DFT results

compound, symmetry, system, method, remark, result, expt.
Cs2SnBr4I2, I4/mmm, "neutral Br vacancy, 36-atom cell", rev-vdW-DF2, -, calculated maximum bandgap in the neighbourhood of the Fermi energy 1.704 eV; calculated HOMO-LUMO gap 0.000 eV, "Cs2SnBr4I2 (alloy, Fm-3m): optical gap 1.63 eV (film, UV-vis-NIR absorption edge)"
TiW6, #166, "Hf dopant on a Ti site (Hf_Ti), 1 in 4", optB88-vdW, doubtful: it includes the strain energy of another functional's geometry, substitutional energy 0.5 eV, -